Calculated properties

Ag1 Au2 N1 (P4/mmm), (001) in-plane biaxial strain of +0.5%; GGA-PBEsol (remark: without LO-TO splitting); maximum zone-center phonon frequency (no LO-TO splitting) 493 cm⁻¹
Al1 Ge1 H1 Pb1 (P3m1); GGA-PBE; volume per atom 19 Å3/atom
Al1 Ga2 P2 Sb1 (P3m1); GGA-PBEsol; lowest ω_opt(Γ) (< 0 if imaginary) 52.97 cm⁻¹
B7 P8 Sc1 (Pmm2); PBE+D3(BJ); density of states within about 0.4 eV of the Fermi energy 0.187 states/eV per atom
stannite-type silver zinc tin sulfide, (100) in-plane biaxial strain of +0.8%; GGA-PBEsol; c-axis length 11.98 Å; ρ_calc 4.910 g/cm^3; mean nearest-neighbour (NN) spacing 2.395 Å; minimum first-shell distance around Zn 2.345 Å; maximum first-shell bond length around zinc 2.345 Å; strain along the (100) plane normal -1.232 %; vs expt.: unstrained Ag2ZnSnS4 (pirquitasite, I-4): density = 4.822 g/cm³ (calculated from X-ray cell, X-ray diffraction); unstrained Ag2ZnSnS4 (pirquitasite, stannite type, I-42m): a = 5.786, c = 10.829 Å
I1 Lu1 P1 Tl1 (R3m), (0001) in-plane biaxial strain of -1.2%; HSE06@PBE; calculated minimum direct band gap 3.063 eV
Ga2 Se2 Te1 (R3m); DFT-LDA; ΔEf -0.4 eV atom⁻¹
Mo2 Ti1 (I4/mmm); GGA-PBE; lowest ω_opt(Γ) (< 0 if imaginary) 217.0 cm⁻¹
cubic perovskite YAlO3 (Pm-3m), at 2.5 GPa; PBE0@PBE; calculated Eg 5.4 eV
As1 In3 P2 (I4̄m2); GGA-PBEsol; elastic constant C33 88.61 GPa; elastic constant C44 40.35 GPa; VRH Poisson's ratio 0.292; theoretical Vickers hardness (Hv, empirical model) 4.582 GPa; longitudinal wave velocity of the polycrystalline aggregate 4.515 km/s; isotropic aggregate VS 2.448 km/s
cubic PbHfO3 (Pm-3m), started as Pmmm; PET-MAD-S 1.6 (machine-learned potential); volume per atom 14 Å3/atom; vs expt.: PbHfO3 (Pbam): volume = 14.10 Å³/atom (100 K, diffraction)
S4 Sn1 Ti1 (P3̄m1), +1.6% biaxial strain parallel to (0001), zero out-of-plane strain; SevenNet-0+D3(BJ) (machine-learned potential); strain energy 5.161 meV atom⁻¹; mean in-plane stress (negative in compression) 2.441 GPa
B1 Br1 N2 Sr2 (R3̄m), (0001) in-plane biaxial strain of -2%; GGA-PBEsol; a 4.004 Å; c-axis length 26.89 Å; ρ_calc 3.924 g/cm^3; mean nearest-neighbour (NN) spacing 2.036 Å; minimum first-shell distance around Br 3.241 Å; maximum first-shell bond length around bromine 3.241 Å; vs expt.: unstrained B1 Br1 N2 Sr2 (trigonal): density = 3.77 g/cm³ (X-ray density); unstrained B1 Br1 N2 Sr2 (R-3m): a = 4.117 Å (powder X-ray diffraction)
Ag3 Cu2 Ni1 Sn2 (Pmm2), (010) in-plane biaxial strain of -1%; DFT-LDA; density of states within about 0.2 eV of the Fermi energy 0.342 states/eV per atom; mean in-plane stress (negative in compression) -1.675 GPa
In1 Lu2 N4 Sc1 (I4̄m2); r²SCAN; ΔEf -1.6 eV atom⁻¹
O6 Se2 Ti1 (P2₁/c), (100) in-plane biaxial strain of -3%; DFT-LDA; calculated Eg 2.3 eV